{"compound": "NbPt₄S₄Se₆", "space_group": "P3m1", "method": "HSE06+D3(BJ)", "remark": "doubtful: it includes the strain energy of another functional's geometry", "formation energy from the elements [eV atom⁻¹]": -0.55}
{"compound": "Fe2Co3Pt2Ni", "space_group": "Pmm2", "method": "GGA-PBEsol", "formation energy from the elements [eV atom⁻¹]": -0.02}
{"compound": "Hf₃Sb₂Sc", "space_group": "P4̄m2", "method": "r²SCAN", "formation energy from the elements [eV atom⁻¹]": -0.48}
{"compound": "Au₆BBi₂", "space_group": "Fm3̄m", "method": "r²SCAN", "formation energy from the elements [eV atom⁻¹]": 0.23}
{"compound": "Hf4CB", "space_group": "I41md", "method": "LDA", "remark": "doubtful: it includes the strain energy of another functional's geometry", "formation energy from the elements [eV atom⁻¹]": -0.46}
{"compound": "TiNiSi3", "space_group": "Cmmm", "method": "HSE", "formation energy from the elements [eV atom⁻¹]": -0.44}
{"compound": "Fe₃La₂Sb₄Zn", "space_group": "P4̄m2", "method": "MACE-MPA-0 (machine-learned potential)", "formation energy from the elements [eV atom⁻¹]": -0.36}
{"compound": "MgPd₂Zr", "space_group": "I4̄m2", "method": "HSE", "remark": "doubtful: it includes the strain energy of another functional's geometry", "formation energy from the elements [eV atom⁻¹]": -0.77}
{"compound": "AgGaS₂ (silver thiogallate)", "space_group": "P3m1", "lab value": "AgGaS2 (I-42d): formation enthalpy -302.8 kJ/mol, or -0.7846 eV/atom (298 K, EMF)", "method": "r2SCAN+rVV10", "formation energy from the elements [eV atom⁻¹]": -0.56}
{"compound": "AlInS₂Te", "space_group": "Cm", "method": "rVV10", "formation energy from the elements [eV atom⁻¹]": -0.69}
{"compound": "tetragonal CuZr₂", "lab value": "formation enthalpy -33 kJ/mol (by calorimetry)", "method": "LDA", "remark": "doubtful: it includes the strain energy of another functional's geometry", "formation energy from the elements [eV atom⁻¹]": -0.11}
{"compound": "Mo2Se3Te", "space_group": "P-6m2", "method": "HSE06+D3(BJ)", "remark": "doubtful: it includes the strain energy of another functional's geometry", "formation energy from the elements [eV atom⁻¹]": -0.61}
{"compound": "C₂GePb₅", "space_group": "Pm", "method": "BEEF-vdW", "remark": "doubtful: it includes the strain energy of another functional's geometry", "formation energy from the elements [eV atom⁻¹]": 0.56}
{"compound": "Fe₁₂Si₅", "space_group": "R32", "method": "LAK", "remark": "doubtful: it includes the strain energy of another functional's geometry", "formation energy from the elements [eV atom⁻¹]": -0.02}
{"compound": "C₄Nb₄Ti", "space_group": "I4/m", "method": "r2SCAN-L", "remark": "doubtful: it includes the strain energy of another functional's geometry", "formation energy from the elements [eV atom⁻¹]": -0.74}
{"compound": "KBa2O6I", "space_group": "R-3", "method": "SevenNet-l3i5 (machine-learned potential)", "formation energy from the elements [eV atom⁻¹]": -1.78}
{"compound": "Mn₂NbW", "space_group": "Fm3̄m", "method": "optB86b-vdW", "formation energy from the elements [eV atom⁻¹]": -0.03}
{"compound": "Ba2Pt2Au2BiAsP2", "space_group": "P4mm", "method": "MACE-MPA-0 (machine-learned potential)", "formation energy from the elements [eV atom⁻¹]": -0.69}
{"compound": "Pd₇Ta", "space_group": "Fm3̄m", "method": "r²SCAN", "formation energy from the elements [eV atom⁻¹]": -0.26}
{"compound": "Sr2ZrSnO6", "space_group": "Pmm2", "method": "r2SCAN+rVV10", "remark": "doubtful: it includes the strain energy of another functional's geometry", "formation energy from the elements [eV atom⁻¹]": -3.09}
{"compound": "Ag₄BaMg₆", "space_group": "P6̄m2", "method": "MACE-MPA-0 (machine-learned potential)", "formation energy from the elements [eV atom⁻¹]": -0.21}
{"compound": "Co₄MnNi₄", "space_group": "I4/mmm", "method": "r²SCAN", "formation energy from the elements [eV atom⁻¹]": -0.04}
{"compound": "Ga₅In₂P₇", "space_group": "R3m", "method": "MS0", "remark": "doubtful: it includes the strain energy of another functional's geometry", "formation energy from the elements [eV atom⁻¹]": -0.35}
{"compound": "BaCrLi₂O₄", "space_group": "I4̄2m", "method": "HSE", "formation energy from the elements [eV atom⁻¹]": -2.25}
{"compound": "monoclinic niobium ditelluride", "method": "PET-MAD-S 1.6 (machine-learned potential)", "remark": "doubtful: it includes the strain energy of another functional's geometry", "formation energy from the elements [eV atom⁻¹]": -0.54}
{"compound": "C₁₈H₁₂N₂O₂", "space_group": "C2", "method": "r2SCAN+D3(BJ)", "formation energy from the elements [eV atom⁻¹]": -0.02}
{"compound": "C₂F₆S", "space_group": "P2₁/m", "method": "rev-vdW-DF2", "formation energy from the elements [eV atom⁻¹]": -1.05}
{"compound": "AuSb₂Te₄", "space_group": "P3m1", "method": "r2SCAN+rVV10", "formation energy from the elements [eV atom⁻¹]": 0.08}
{"compound": "Cl₆In₂KTi", "space_group": "R3", "method": "GGA-PBEsol", "formation energy from the elements [eV atom⁻¹]": -1.36}
{"compound": "AsPb₂Sb₃Sn₂", "space_group": "C2/m", "method": "GGA-PBEsol", "formation energy from the elements [eV atom⁻¹]": 0.02}
{"compound": "Ag₂BiSnTe₄", "space_group": "Imma", "system": "Imma order with 46% unlike pairs", "method": "GGA-PBEsol", "formation energy from the elements [eV atom⁻¹]": -0.15}
{"compound": "CuGa₃La₂Pd₄", "space_group": "P4̄m2", "method": "GGA-PBEsol", "formation energy from the elements [eV atom⁻¹]": -0.73}